Task: estimate the Boltzmann equation in the hybrid HSE06 result for monoclinic vanadium sesquioxide.
Answer: relative coherence contribution to the lattice thermal conductivity at room temperature (HSE06) 1.65 % and HSE06 average phonon linewidth-to-frequency ratio at room temperature 1.0 %

Q: What does HSE06 give for Zn2TeS in I-42d, tetragonal?
A: The calculated bandgap energy is 2.42 eV.
Experiment gives ZnS0.5Te0.5 (alloy) a band gap of 2.36 eV.

Task: estimate the r²SCAN result for the titanium indium nitride Ti2InN in P6_3/mmc, hexagonal.
Answer: average volume per atom 14.3 Å³ per atom

Task: estimate the r2SCAN+rVV10 result for a (010) slab of Li2SiS3 in Cc, monoclinic.
Answer: specific surface energy 0.64 J/m2

Task: estimate the r2SCAN+U result for the gallium vanadium oxide Ga4V2O9 in C2/c, monoclinic.
Answer: phonon mean free path at 50% cumulative lattice thermal conductivity at room temperature (BTE, r2SCAN+U) 48.6 nm and relative weight of four-phonon processes in the scattering of heat-conducting phonons at room temperature (r2SCAN+U Boltzmann transport) 5.9 %

Task: estimate the Boltzmann equation in r2SCAN+D4, with Hf's mass set to 60 result for 1T-hafnium disulfide in P-3m1, trigonal (temperature: 300, mass of: Hf, mass: 60.0).
Answer: directionally averaged κL at room temperature from the r2SCAN phonon BTE with one element's mass altered 17.02 W/(m K), maximum directional κL at room temperature from the r2SCAN phonon Boltzmann transport equation with one element's mass modified 24.24 W/(m K), lowest directional κL at room temperature (r2SCAN, phonon BTE, mass of one element altered) 2.57 W/(m K), ratio of κph along the most conductive direction to that along the least conductive at room temperature with one element assigned a different mass (Boltzmann transport, r²SCAN meta-GGA) 9.45, isotopically pure average lattice thermal conductivity at room temperature (r2SCAN, BTE, one element's mass changed) 17.10 W/(m K) and average frequency-normalised phonon broadening at room temperature from Boltzmann transport in r2SCAN with a modified mass for one element 1.90 %

Task: estimate the PBEsol result for Fe5Ir4 intermetallic in I4/mmm, tetragonal.
Answer: phonon-limited current spin polarization P, maximized over direction 0.00 %, magnitude of the mean phonon-limited current spin polarization 0.00 % and phonon contribution to the resistivity at room temperature along the best-conducting axis 48.66 uOhm cm

Task: estimate the r²SCAN result for PtAu3 intermetallic in P4/mmm, tetragonal.
Answer: net spin moment 0.00 Bohr magnetons per atom

Q: What does AMSET without the carriers' screening of phonons (r2SCAN's bands fitted to HSE06's, with spin-orbit coupling) give for AlCdSbSe in R3m, rhombohedral?
A: The relative contribution of polar optical phonons to hole scattering in the pure crystal at 600 K is 92 %, the AMSET peak σS² along the most favorable axis divided by σS² along the least favorable axis at equal p-type doping and 600 K is 9.9, the doping-optimised p-type AMSET power factor along the most favourable axis at 600 K is 9.9 μW/(cm K²), the σ (p = 10¹⁹ cm⁻³, 600 K, AMSET) is 68 S/cm and the hole mobility at p = 10¹⁹ cm⁻³ and 600 K (AMSET) is 42 cm2/V·s.

Task: estimate the r2SCAN+rVV10 result for a (103) slab of potassium barium oxide KBa4O5 in Immm, orthorhombic.
Answer: workfunction 3.18 eV

Q: What does r2SCAN+rVV10 give for the yttrium gallium sulfide YGa2S4 in R-3m, rhombohedral?
A: The average volume per atom is 22.6 Å³ per atom.

Q: What does optB86b-vdW give for tin sesquioxide (Sn2O3) in P2_1/c, monoclinic?
A: The calculated density is 6.19 g/cm^3 and the energy above the lowest-energy combination of other phases is 2 meV atom⁻¹.

Task: estimate the r²SCAN result for Cs3Au6Tl5 intermetallic in Immm, orthorhombic.
Answer: width of the hyperbolic energy window 0.00 eV, C* (CIE L*C*h) 1.1, color coordinate L* 77, CIELAB red–green component -1, CIE b* -1 and smallest principal plasma frequency ħω_p 1.96 eV

Q: What does r2SCAN+rVV10 give for the indium gallium antimonide InGa7Sb8 in F-43m, cubic?
A: The calculated density is 5.61 g/cm^3, the energy above the lowest-energy combination of other phases is 10 meV atom⁻¹ and the E_coh is 3.08 eV/atom.

Task: estimate the r2SCAN+U result for nickel titanate (NiTiO3) in R3c, rhombohedral (remark: without scattering by spins).
Answer: a-axis lattice thermal conductivity κ_lat at room temperature (r2SCAN+U, phonon BTE) 13.29 W/(m K), r2SCAN+U phonon thermal conductivity in the b direction at room temperature from the Boltzmann transport equation 13.29 W/(m K), r²SCAN+U Boltzmann transport lattice thermal conductivity κ_lat along [001] at room temperature 13.41 W/(m K), largest eigenvalue of κ_lat (r2SCAN+U, phonon BTE, T = 300 K) 13.41 W/(m K) and κl,avg (300 K, isotopically pure, BTE, r²SCAN+U) 13.50 W/(m K)

Q: What does vdW-DF-cx give for Y3Se4 in R3m?
A: The calculated density is 5.23 g/cm^3 and the N(EF) is 0.25 per eV per atom.

Q: What does r2SCAN, for the best-conducting or the mean polarisation give for SrGa2 in P6/mmm (remark: above a zero of ε1 at 1.33 eV that is too damped to count)?
A: The ħω_p of the lowest plasmon (most conductive polarisation or polarisation average) is 11.76 eV.

Q: What does r2SCAN+rVV10 give for barium hexafluorostannate (BaSnF6) in R-3, rhombohedral?
A: The G is 29 GPa and the Young's modulus E is 74 GPa.

Task: estimate the r²SCAN result for the zinc indium fluoride Zn3In2F8 in R-3m, rhombohedral.
Answer: r2SCAN-calculated ε_inf 2.86

Task: estimate the r2SCAN+rVV10 result for InSb2Te4 in R-3m, rhombohedral.
Answer: transport spin polarization (negative if minority spins dominate) 0.00 %, square root of the Fermi-surface average of v_F² 4.67 10⁵ m/s, lowest plasma frequency ωp along any direction 2.79 eV, ρλ 29.7 10⁻¹⁶ Ω m², resistivity × electron MFP, best axis 29.4 10⁻¹⁶ Ω m² and highest ρλ among the transport axes 30.3 10⁻¹⁶ Ω m²

Q: What does r2SCANh give for ZnCu2SiTeSe3 in Cm, monoclinic (remark: without LO-TO splitting)?
A: The highest Γ-point phonon frequency is 403 cm-1.

Task: estimate the r2SCAN+U result for cubic perovskite URbO3.
Answer: formation energy per atom -3.16 eV/atom
As measured, URbO3 (Pm-3m) has a formation enthalpy of -1521 kJ/mol (298.15 K, solution calorimetry).

Task: estimate the AMSET without the carriers' screening of phonons (r2SCAN's bands fitted to HSE06's, with spin-orbit coupling) result for TiGeO4 in Cmmm.
Answer: relative contribution of polar optical phonons to hole scattering in the pure crystal at 900 K 100 %, AMSET peak σS² along the most favorable axis divided by σS² along the least favorable axis at equal p-type doping and 900 K 1.5, doping-optimised p-type AMSET power factor along the most favourable axis at 900 K 3.6 μW/(cm K²), σ (p = 10¹⁹ cm⁻³, 900 K, AMSET) 2 S/cm and hole mobility at p = 10¹⁹ cm⁻³ and 900 K (AMSET) 1 cm2/V·s

Task: estimate the r²SCAN result for Sc2GeSe in R-3m.
Answer: formation energy per atom -1.42 eV/atom

Q: What does HSE06 give for Sn2Cd2Sb3As in C2, monoclinic (temperature: 300)?
A: The fraction of the scattering of heat-carrying phonons arising from four-phonon (4ph) processes in an HSE06 Boltzmann transport calculation at room temperature is 14.5 % and the mean free path above which phonons carry half of the heat at room temperature (Boltzmann transport, HSE06) is 213.6 nm.

Task: estimate the HSE06 result for CuAu-ordered GaInP2.
Answer: formation energy per atom -0.40 eV/atom

Task: estimate the r²SCAN result for the thulium nickel germanide TmNiGe in Pnma, orthorhombic.
Answer: resistivity ρ at 300 K 34.4 uOhm cm

Q: What does an optimally tuned hybrid (PBE-based, with a spin-orbit correction) give for the hafnium tin oxide HfSnO4 in Cmmm, orthorhombic?
A: The min. direct gap minus Eg (optimally tuned hybrid DFT) is 0.00 eV.

Q: What does Meep, on r2SCAN with the gap of HSE06 give for CdGaO4B in Ccc2, orthorhombic?
A: The wire grid polarizer contrast ratio at 193 nm is 6.5 dB and the optical transmission through the wire-grid polarizer (WGP) at 193 nm is 65 %.

Task: estimate the the Boltzmann equation for a metal (on r2SCAN's electron-phonon coupling, with PBEsol's spin-orbit correction) result for La4GeTe3 in Cmmm, orthorhombic.
Answer: r2SCAN electron mean free path at room temperature, including any spin-orbit correction 7.9 nm, phonon contribution to the electrical resistivity at room temperature 37.06 uOhm cm, 300 K resistivity of 8-nm-wide square nanowires from r2SCAN, corrected for spin-orbit interaction where applicable 58.2 uOhm cm, electron Drude lifetime τD at room temperature from r2SCAN, with spin–orbit correction if any 14.0 fs, ρ_max/ρ_min over directions (r2SCAN, SOC-corrected where applicable) 1.06 and ρph(300 K) along the best-conducting direction (r2SCAN, SOC-corrected where applicable) 35.97 uOhm cm

Q: What does strained cells' stresses (r2SCAN) give for the strontium bismuth telluride SrBi2Te4 in R-3m, rhombohedral?
A: The longitudinal modulus M passed to AMSET is 41 GPa.

Task: estimate the r²SCAN result for the yttrium zirconium oxide Y6ZrO12 in R-3, rhombohedral.
Answer: average volume per atom 13.8 Å³ per atom